trigonal Mg<sub>3</sub>Sb<sub>2</sub> (-1% equibiaxial strain in (11-20)) was studied in DFT (r2SCAN), where its lowest zone-center optical phonon frequency (negative if imaginary) equals 78.19 cm-1. Within DFT (LDA), hexagonal zirconium nitride ZrN (No. 194) (+1.5% equibiaxial strain in (0001)) is found to have a mean atomic volume of 11.8 Å³/atom. In experiments on unstrained ZrN (Fm-3m), the volume is 11.99 Å³/atom (diffraction). tetragonal Sr<sub>2</sub>VGe<sub>2</sub>O<sub>8</sub> (No. 100) was studied in PBE+U, where its lattice constant a equals 8.676 Å and its lattice constant c equals 5.304 Å. monoclinic ruthenium cobalt silicide RuCo<sub>3</sub>Si<sub>8</sub> (No. 12) (pressurized to 6 GPa) was studied in revTPSS, where its mean atomic volume equals 12.6 Å³/atom. tetragonal KYSi<sub>2</sub>O<sub>6</sub> (No. 121) was studied in MACE-MPA-0+D3(BJ) (machine-learned potential), where its mean atomic volume equals 9.4 Å³/atom. Within DFT (PBEsol), monoclinic InGaAl4N6 (No. 8) (under uniaxial strain of -0.75% in the [100] direction) is found to have a mean atomic volume of 11.3 Å³/atom. Within DFT (PBEsol), Mo3Ni (Pm-3m) is found to have a Debye temperature Θ<sub>D</sub> from the average sound velocity of 409.2 K. TaSe2 (P63/mmc) (+1.5% biaxial strain in the (0001) plane) was studied in DFT (LDA), where its DOS near E<sub>F</sub> (about ±0.2 eV) equals 0.844 states/eV per atom. tetragonal LiZnPO<sub>4</sub> (No. 82) was studied in DFT (r2SCAN), where its theoretical VBM–CBM gap equals 4.87 eV. Within DFT (PBEsol), rhombohedral ordered ZnSe<sub>0.4</sub>Te<sub>0.6</sub> (No. 160) is found to have a theoretical direct band gap of 0.519 eV. Within DFT (PBE), monoclinic Sn<sub>3</sub>GeSi<sub>2</sub>N<sub>8</sub> (No. 6) (+0.75% equibiaxial strain in (001)) is found to have an energy difference ΔE with respect to the unstrained lattice of 0.884 meV/atom and an average of the two in-plane principal stresses (tension taken as positive) of 1.494 GPa. Within DFT (r2SCAN), monoclinic YScSi<sub>2</sub>O<sub>7</sub> (No. 5) (+1.2% equibiaxial strain in (001)) is found to have a static dielectric constant κ of 9.9. Within MS2, orthorhombic scandium aluminum nitride Sc<sub>2</sub>AlN<sub>3</sub> (No. 71) (+1% (001) biaxial strain, out-of-plane dimension fixed) is found to have a directionally averaged hole effective mass (harmonic mean) of 0.415 m_0, an energy difference ΔE with respect to the unstrained lattice of 3.357 meV/atom and an average of the two in-plane principal stresses (tension taken as positive) of 5.390 GPa. Within revPBE, orthorhombic ordered Sc<sub>0.75</sub>In<sub>0.25</sub>N (No. 65) (uniaxially strained by -1% along [001]) is found to have a directionally averaged hole effective mass (harmonic mean) of 0.386 m_0. Within DFT (PBEsol), zinc-blende CdTe (-3% equibiaxial strain in (001)) is found to have an energy difference ΔE with respect to the unstrained lattice of 8.646 meV/atom and an average of the two in-plane principal stresses (tension taken as positive) of -1.314 GPa. orthorhombic tin silicide SnSi<sub>5</sub> (No. 44) was studied in DFT (LDA) (remark: doubtful: the gap is so narrow that the bands may be inverted), where its directionally averaged hole effective mass (harmonic mean) equals 0.194 m_0.